First-principles data

When Bi4Ni5S4 (Fmm2, orthorhombic) is calculated with r2SCAN+rVV10, the magnetic moment is 0.0 μB/atom.
When CsNaAu (P-3m1, trigonal) is calculated with r2SCAN+rVV10, the volume is 45 Å³/atom.
When KLaTe2 (R-3m, rhombohedral) is calculated with HSE06, the formation energy is -1.7 eV/atom.
We ran PBE on Sc5TiGa3 (P6_322, hexagonal) and found that its largest atomic moment is 1.14 μB, its magnetisation is 0.14 T, its size of the spin polarisation at Fermi level is 4 % and its lead of parallel spins over the best other order is 8 meV per magnetic atom.
When Li3Nd2LuS6 (P-3m1, trigonal) is calculated with r²SCAN, the density is 4.40 g/cm³.
When Li2Fe4S7 (P1, triclinic) (compare: mixture) is calculated with PBEsol, the volume in PBEsol is 18.42 Å³ per atom, the formation energy in PBEsol is -0.500 eV per atom and the largest moment on an atom in PBEsol is 2.68 μB.
When CaLa2Al (Cmcm, orthorhombic) is calculated with r²SCAN, the largest atomic moment is 0.04 μB, the magnetisation is 0.02 T, the size of the spin polarisation at Fermi level is 8 % and the lead of parallel spins over the best other order is 2 meV per magnetic atom.
We ran r²SCAN on RhSn (P213) and found that its volume is 17 Å³/atom. In the lab, RhSn (P213) shows a volume of 16.90 Å³/atom (diffraction).
When LiCrTiO4 (lithium chromium titanium oxide) (Imma, orthorhombic) (element: Li) is calculated with r2SCAN+U, the mean binding energy of the Li is 4.76 eV per atom, the mean voltage for removing all the Li is 4.76 V, the swelling with the Li, against the emptied crystal is 2.7 %, the energy above rivals with all the Li removed is 219 meV per atom and the mean voltage of taking out all its Li is 4.76 V.
We ran r²SCAN on KMnGa2As (P4/nmm, tetragonal) and found that its formation energy is -0.4 eV/atom.
We ran PBE on RbMoF6 (P4_2/mcm, tetragonal) and found that its largest atomic moment is 0.51 μB, its magnetisation is 0.00 T and its lead of parallel spins over the best other order is 0.0 meV per magnetic atom.
We ran a study of an altermagnet's splitting in HSE06 (with r2SCAN+U+rVV10's k-mesh correction) on Mn2I3F (C2, monoclinic) (remark: from a coarse k-mesh) and found that its mean altermagnetic splitting in HSE06 is 0.059 eV.
We ran r²SCAN on PbAuF8 (P1) and found that its density is 5.92 g/cm³, its energy above competing phases is 24 meV/atom and its cohesive energy is 2.84 eV/atom.
When LiRu2O4 (Fd-3m, cubic) (double counting: following, kelvin: 600) is calculated with PBEsol+DMFT at 600 K, the magnetic ions' share of the states at the poorer edge of the gap by DMFT, taken as 0 if there is no gap or a wide band sets it is 0.0 %.
When MgNiCo3O8 (R3m) is calculated with r2SCAN+U (remark: the magnetic order is undecided), the largest atomic moment is 1.03 μB, the magnetisation is 0.00 T and the lead of parallel spins over the best other order is 0.0 meV per magnetic atom.
When Na2Ga2O(BO3)2 (Ama2, orthorhombic) is calculated with HSE06, the magnetic moment is 0.0 μB/atom.
We ran r²SCAN on Zr6H7 (R3m, rhombohedral) and found that its density is 5.66 g/cm³, its energy above competing phases is 113 meV/atom and its cohesive energy is 4.29 eV/atom.
We ran HSE06 on Cs2AgEuCl6 (Fm-3m, cubic) and found that its theoretical band gap is 1.1 eV.
We ran r²SCAN on Ba2VO4 (I4/mmm, tetragonal) and found that its theoretical least direct gap is 0.74 eV.
When ordered Cs0.5Rb0.5Cl (Fm-3m, cubic) is calculated with r2SCAN+rVV10, the theoretical least direct gap is 5.97 eV.
When PrSb2O4I (P4/mmm, tetragonal) is calculated with PBE, the density is 6.38 g/cm³ and the energy above competing phases is 35 meV/atom.
When SnP2S6 (R3) is calculated with r2SCAN+rVV10, the formation energy is -0.4 eV/atom.
When Cs3NiO2(O2) (P-1, triclinic) is calculated with r2SCAN+U, the volume is 23 Å³/atom.
When Sr4ZrN4 (Cmcm, orthorhombic) (ISPIN = 1) is calculated with PBE, the formation energy is -0.7 eV/atom.